| Compound | Symmetry | System | experiment | Functional | Cell volume per atom [Å3/atom] |
|---|---|---|---|---|---|
| rhombohedral AuAlAsI | R3m, no. 160 | - | - | PBEsol+D3(BJ) | 26.2 |
| monoclinic CoFe | P2₁/m, no. 11 | - | CoFe (Pm-3m): volume = 11.66 Å³/atom (diffraction) | MEAM (force field) | 11.4 |
| monoclinic CdZnSeTe | Pm, no. 6 | (001)-plane biaxial strain: -1% | - | DFT (PBE) | 29.2 |
| orthorhombic Mg₂CdO₃ | Immm, no. 71 | - | - | DFT (PBE) | 11.1 |
| rhombohedral Ta₂Mo₂O₁₁ | R-3m, no. 166 | at a pressure of 2 GPa | - | r²SCAN+D3(BJ)-ATM | 14.7 |
| tetragonal KLi₂AuO₂ | I4mm, no. 107 | +1% uniaxial deformation along [110] | - | SevenNet-0 (machine-learned potential) | 15.3 |
| PdCo5GeSi5 | Pmm2 | - | - | DFT (PBEsol) | 11.6 |
| CaCu5-type SrCu₅ | P6/mmm, no. 191 | (0001)-plane biaxial strain: +3% | unstrained SrCu5 (P6/mmm): volume = 16.21 Å³/atom (diffraction) | r2SCAN meta-GGA | 16.3 |
| vacancy-ordered double perovskite Cs₂SnI₆ | - | - | volume = 43.67 Å³/atom (293 K, diffraction) | DFT (PBEsol) | 42.8 |
| InN | F-43m | -3% biaxial strain in the (001) plane | unstrained InN (P63mc): volume = 15.39 Å³/atom (diffraction) | PBE+D3(BJ) | 15.6 |
| orthorhombic Ge₃Si₃N₈ | Imm2, no. 44 | (100)-plane biaxial strain: +0.75% | - | r2SCAN meta-GGA | 9.2 |
| orthorhombic TiSn₂GeO₈ | Cmm2, no. 35 | - | - | DFT (PBE) | 11.4 |